Calculated properties

Crystal  Space group  experiment  Theory  Average volume per atom [A^3/atom]
lithium strontium arsenide (LiSrAs)  Pnma  volume 23.13 Å³/atom (295 K, diffraction)  DFT-r2SCAN  23.2